First-principles data

With revPBE, we obtain for RuIr intermetallic in P4/mmm an atomic volume of 14.2 Å³/atom.
With PBEsol, we obtain for the sodium vanadium oxide Na$_{2}$VO$_{3}$ in Cmc2$_{1}$ an atomic volume of 13.9 Å³/atom.
Experimentally, CdAl2S4 (I-4) at ambient pressure has a volume of 22.82 Å³/atom (diffraction). Calculations on the cadmium aluminum sulfide CdAl$_{2}$S$_{4}$ in I$\bar{4}$ (under 4 GPa) with PBEsol yield an atomic volume of 20.4 Å³/atom.
With PET-OMat-S (machine-learned potential), we obtain for ZrNiAl intermetallic in P$\bar{6}$2m an atomic volume of 16.0 Å³/atom.
Calculations on ZrTaSiPt in Pmmm (under 12 GPa) with PBE yield an atomic volume of 16.1 Å³/atom.
Calculations on Hf2ZrTiN4 in Pmm2 (+2% biaxial strain in the (001) plane) with PBE yield an atomic volume of 11.7 Å³/atom.
With vdW-DF-cx, we obtain for the potassium niobium oxide K$_{3}$NbO$_{8}$ in I$\bar{4}$2m an atomic volume of 15.1 Å³/atom.
With PBE, we obtain for the hafnium molybdenum nitride HfMoN$_{2}$ in Imm2 (-1% [100] uniaxial strain) an atomic volume of 11.0 Å³/atom.
Calculations on ordered CGe$_{0.5}$Si$_{2.5}$ in Cmm2 with PET-OMat-S (machine-learned potential) yield an atomic volume of 15.3 Å³/atom.
Calculations on InGaPAs in P3m1 (-1% uniaxial strain along [0001]) with PET-OMat-S (machine-learned potential) yield an atomic volume of 25.0 Å³/atom.
With PBEsol, we obtain for ordered Sn$_{0.5}$Ge$_{0.5}$S in R$\bar{3}$m an atomic volume of 21.2 Å³/atom.
With LDA, we obtain for Cs$_{2}$CdSeSO$_{6}$ in R3m an atomic volume of 17.3 Å³/atom.